orthorhombic SnCdO2 in Pmm2, orthorhombic
functional: PBE+D3(BJ)
mean atomic volume: 16.5 Å3/atom

rhombohedral BiSbSeTe2 in R3m, rhombohedral, at p = 6 GPa
functional: PBE+D3(BJ)
mean atomic volume: 27.6 Å3/atom

tetragonal ordered In0.5Ga0.5N in P-4m2, tetragonal
functional: PBEsol
mean atomic volume: 13.5 Å3/atom

orthorhombic lanthanum ferrite in Pnma, orthorhombic
functional: PET-OMat-S (machine-learned potential)
mean atomic volume: 12.6 Å3/atom
experiment: volume 12.11 Å³/atom (diffraction)

monoclinic In3Cu7 in C2, monoclinic
functional: PET-OMat-S (machine-learned potential)
mean atomic volume: 14.9 Å3/atom
experiment: In3Cu7 (P-1): volume 14.67 Å³/atom (diffraction)

tetragonal Al2GaSb3 in I-4m2, tetragonal
functional: PBE
mean atomic volume: 30.4 Å3/atom

nickel
functional: PBEsol
mean atomic volume: 10.4 Å3/atom
experiment: volume 10.94 Å³/atom (diffraction)

trigonal GeCSi2O8 in P3, trigonal
functional: MACE-MPA-0+D3(BJ) (machine-learned potential)
mean atomic volume: 14.0 Å3/atom

monoclinic ordered Mg0.375Cd0.375Zn0.25S in C2/m, monoclinic
functional: vdW-DF-cx
mean atomic volume: 18.3 Å3/atom

Sn4S7Te in P3m1, +3% biaxial strain in the (0001) plane
functional: PBE+D3(BJ)
mean atomic volume: 24.3 Å3/atom

tetragonal Al7Ni in I4/mmm, tetragonal, +3.6% (001) biaxial strain
functional: MEAM (force field)
mean atomic volume: 15.7 Å3/atom

cubic Cd3ScC in Pm-3m, cubic
functional: PBE
mean atomic volume: 20.1 Å3/atom

tetragonal KSbO2S in P4mm, tetragonal
functional: PET-OMat-S (machine-learned potential)
mean atomic volume: 19.5 Å3/atom

Ga3AlPAs3 in Cm, +2.4% biaxial strain in the (010) plane
functional: SevenNet-l3i5+D3(BJ) (machine-learned potential)
mean atomic volume: 22.8 Å3/atom

orthorhombic Au2NiAg in Pmm2, orthorhombic, at p = 16 GPa
functional: r2SCAN
mean atomic volume: 14.6 Å3/atom

cubic TiCoF6 in Fm-3m, cubic, -1.5% (001) biaxial strain
functional: MACE-MPA-0 (machine-learned potential)
remark: not the ground state
mean atomic volume: 14.9 Å3/atom

CsInCl4 in P42/nmc, at 2 GPa
functional: PBEsol
mean atomic volume: 32.3 Å3/atom

YBi2 in Cmce
functional: PET-MAD-S 1.6 (machine-learned potential)
mean atomic volume: 30.5 Å3/atom

rhombohedral ordered Na0.5Li0.5NbO3 in R3, rhombohedral, [0001] axis strained uniaxially by +1.5%
functional: SevenNet-0 (machine-learned potential)
mean atomic volume: 12.1 Å3/atom

monoclinic CuCoHf4 in C2/m, monoclinic
functional: PBE
mean atomic volume: 18.3 Å3/atom

trigonal TiSiC2 in P3m1, trigonal, at p = 6 GPa
functional: PET-MAD-S 1.6 (machine-learned potential)
mean atomic volume: 11.3 Å3/atom

aluminum antimonide, -1.5% (001) biaxial strain
functional: PBEsol
mean atomic volume: 28.7 Å3/atom
experiment: unstrained AlSb (F-43m): volume 28.86 Å³/atom (diffraction)

monoclinic Ni3CoGeSi3 in Pm, monoclinic, at p = 3 GPa
functional: GFN1-xTB (tight binding)
remark: doubtful: it relaxed to a cell whose proportions differ from the given one's by over 8%
mean atomic volume: 12.9 Å3/atom

tetragonal FeMg6LiO8 in P4/mmm, tetragonal
functional: PBE+U
mean atomic volume: 9.4 Å3/atom